| Formula | experimental value | Theory | Average volume per atom [Å3/atom] |
|---|---|---|---|
| metacinnabar (HgS) | volume 25.05 Å³/atom (diffraction) | Stillinger-Weber (force field) | 25.1 |